DFT results

We ran hybrid DFT (HSE06) on a neutral Sc-on-Ga antisite in ordered Sc₀.₄In₀.₂Ga₀.₄N (No. 166) (40 atoms per supercell) and found that its theoretical widest gap in the density of states around EF is 2.048 eV and its theoretical energy gap between occupied and unoccupied states is 2.048 eV.

We ran DFT (LDA) on a neutral Te-on-Cd antisite (site 3 of 4) in ordered CdSe₀.₇₅Te₀.₂₅ (No. 6) (32 atoms per supercell) (remark: doubtful: the moment doesn't fit the electron count, so bands are partly filled on this k-mesh) and found that its theoretical widest gap in the density of states around EF is 0.205 eV and its theoretical energy gap between occupied and unoccupied states is 0.000 eV.

We ran DFT-PBEsol on a S-on-F substitution in RbCl₂F (No. 8) (1 of 9 replaced) and found that its theoretical widest gap in the density of states around EF is 1.726 eV and its theoretical energy gap between occupied and unoccupied states is 0.180 eV.

When ZnSiO₃ (No. 62) is calculated with hybrid DFT (HSE06), the theoretical widest gap in the density of states around EF is 5.905 eV and the theoretical energy gap between occupied and unoccupied states is 5.905 eV.

We ran hybrid DFT (HSE06) on a Mn-on-Fe substitution in FePO₄ (No. 20) (1 of 4 replaced) (remark: not the ground state) and found that its theoretical widest gap in the density of states around EF is 3.624 eV, its theoretical energy gap between occupied and unoccupied states is 3.624 eV, its total spin magnetic moment of the cell is 19 Bohr magnetons and its maximum local spin moment is 4.050 Bohr magnetons.

We ran PBE0 on K₃TcC₄N₄O₂ (No. 2) and found that its theoretical widest gap in the density of states around EF is 4.621 eV and its theoretical energy gap between occupied and unoccupied states is 4.621 eV.

We ran hybrid DFT (HSE06) on a P-on-Te substitution in La₂TeH₄ (No. 166) (14.3% P doping) (remark: doubtful: the cells may be in different spin or electronic states, so their differences needn't come from the stated change) and found that its theoretical widest gap in the density of states around EF is 1.900 eV and its theoretical energy gap between occupied and unoccupied states is 0.549 eV.

We ran DD-RSH-CAM on a Te-on-S substitution (7-fold site) in Na₂PtS₂ (No. 36) (1 of 12 replaced) and found that its theoretical widest gap in the density of states around EF is 2.768 eV and its theoretical energy gap between occupied and unoccupied states is 2.768 eV.

We ran r2SCAN-L on a S-on-F substitution in CsHgFCl₂ (No. 11) (1 of 6 replaced) (remark: doubtful) and found that its theoretical widest gap in the density of states around EF is 1.166 eV.

We ran DSH on ordered Cd₀.₅Zn₀.₅S₀.₈Se₀.₂ (No. 8) and found that its theoretical widest gap in the density of states around EF is 2.559 eV and its theoretical energy gap between occupied and unoccupied states is 2.559 eV.

We ran DFT-PBEsol on a F-on-Cl substitution (4-fold site) in RbBeCl₃ (No. 12) (1 of 18 replaced) and found that its theoretical widest gap in the density of states around EF is 5.566 eV and its theoretical energy gap between occupied and unoccupied states is 5.566 eV.

We ran r2SCAN+D3(BJ) on AgC₄N₃ (No. 46) and found that its theoretical widest gap in the density of states around EF is 3.710 eV and its theoretical energy gap between occupied and unoccupied states is 3.710 eV.

When a neutral Sr vacancy in SrCu2Se2 (P-3m1) (45-atom cell) is calculated with hybrid DFT (HSE06), the theoretical widest gap in the density of states around EF is 1.676 eV and the theoretical energy gap between occupied and unoccupied states is 0.000 eV.

We ran hybrid DFT (HSE06) on a neutral V-on-Ni antisite in Na2NiVF7 (Imma) (44-atom cell) (remark: not the ground state) and found that its theoretical widest gap in the density of states around EF is 2.103 eV, its theoretical energy gap between occupied and unoccupied states is 1.374 eV and its maximum local spin moment is 2.372 Bohr magnetons.

We ran hybrid DFT (HSE06) on an O-on-Se substitution in chalcopyrite CuGaSe₂ (1 of 20 replaced) and found that its theoretical widest gap in the density of states around EF is 1.333 eV and its theoretical energy gap between occupied and unoccupied states is 1.333 eV. Measurements on undoped CuGaSe2 (chalcopyrite, I-42d) find a band gap of 1.7 eV (298 K).

When a Bi-on-Te substitution (site 2 of 3) in ordered CdSe₀.₂₅Te₀.₇₅ (No. 7) (1 of 12 replaced) is calculated with r2SCAN+rVV10 (remark: doubtful), the theoretical widest gap in the density of states around EF is 0.278 eV.

We ran M08-SO on a neutral Ga-on-In antisite (site 4 of 5) in ordered In₀.₆₂₅Ga₀.₃₇₅Sb (No. 1) (32 atoms per supercell) and found that its theoretical widest gap in the density of states around EF is 1.434 eV and its theoretical energy gap between occupied and unoccupied states is 1.434 eV.

We ran evGW0@r2SCAN on In6AlSb7 (R3) and found that its theoretical widest gap in the density of states around EF is 0.551 eV and its theoretical energy gap between occupied and unoccupied states is 0.551 eV.

We ran vdW-DF-C09 on an Ag-on-Na substitution in NaH₃PNO₃ (No. 173) (1 of 6 replaced) and found that its theoretical widest gap in the density of states around EF is 3.975 eV and its theoretical energy gap between occupied and unoccupied states is 3.975 eV.

We ran hybrid DFT (HSE06) on an As-on-Nb substitution in Ba₃SrNb₂O₉ (No. 164) (1 of 4 replaced) and found that its theoretical widest gap in the density of states around EF is 4.495 eV and its theoretical energy gap between occupied and unoccupied states is 4.495 eV.

We ran DFT (r2SCAN) on a P-on-N substitution (6-fold site) in ordered Mg₂.₅Zn₀.₅N₂ (No. 59) (1 of 16 replaced) and found that its theoretical widest gap in the density of states around EF is 1.305 eV and its theoretical energy gap between occupied and unoccupied states is 1.305 eV.

We ran mBEEF on SrTiF₅ (No. 15) and found that its theoretical widest gap in the density of states around EF is 4.436 eV and its theoretical energy gap between occupied and unoccupied states is 1.066 eV.

When ordered In₀.₅Al₀.₅P₀.₂₅Sb₀.₇₅ (No. 1) is calculated with hybrid DFT (HSE06), the theoretical widest gap in the density of states around EF is 0.855 eV and the theoretical energy gap between occupied and unoccupied states is 0.855 eV.

When a Na-on-Lu substitution (site 2 of 2) in X1-Lu₂SiO₅ (1 of 8 replaced) is calculated with hybrid DFT (HSE06), the theoretical widest gap in the density of states around EF is 3.817 eV, the theoretical energy gap between occupied and unoccupied states is 1.954 eV, the total spin magnetic moment of the cell is 2 Bohr magnetons and the maximum local spin moment is 0.518 Bohr magnetons. As measured, undoped Lu2SiO5 (C2/c) has an optical gap of 6.6 eV (8 K).

When Cd₆Zn₂S₂AsSe₅ (No. 6) (two solute atoms near each other) is calculated with PBEsol0 (remark: doubtful: the cells may be in different spin or electronic states, so their differences needn't come from the stated change), the theoretical widest gap in the density of states around EF is 0.320 eV.

When Cs3IrO4 (I4/mmm) is calculated with hybrid DFT (HSE06) (remark: doubtful), the theoretical widest gap in the density of states around EF is 1.615 eV.

When Pb8Se3Te5 (Pmm2) is calculated with revTPSS, the theoretical widest gap in the density of states around EF is 0.529 eV and the theoretical energy gap between occupied and unoccupied states is 0.529 eV.

We ran hybrid DFT (HSE06) on a Ru-on-In substitution in 3R-CuInO₂ (1 of 7 replaced) and found that its theoretical widest gap in the density of states around EF is 1.800 eV, its theoretical energy gap between occupied and unoccupied states is 1.800 eV, its total spin magnetic moment of the cell is 1 Bohr magnetons and its maximum local spin moment is 0.896 Bohr magnetons.

We ran hybrid DFT (HSE06) on MgZn7S7Se (P3m1) and found that its theoretical widest gap in the density of states around EF is 2.811 eV and its theoretical energy gap between occupied and unoccupied states is 2.811 eV.

We ran DFT (r2SCAN) on Fe substituting for Ti in ilmenite NiTiO3 (R-3) (1 in 8) (remark: not the ground state; doubtful) and found that its theoretical widest gap in the density of states around EF is 0.807 eV.

We ran WC on a H-on-O substitution in Ca₄AsBiO (No. 107) (1 of 5 replaced) and found that its theoretical widest gap in the density of states around EF is 1.122 eV and its theoretical energy gap between occupied and unoccupied states is 0.000 eV.

We ran hybrid DFT (HSE06) on a Si-on-Ga substitution (site 4 of 4) in ordered In₀.₁₂₅Ga₀.₅Al₀.₃₇₅As (No. 6) (1 of 16 replaced) and found that its theoretical widest gap in the density of states around EF is 1.229 eV and its theoretical energy gap between occupied and unoccupied states is 0.000 eV.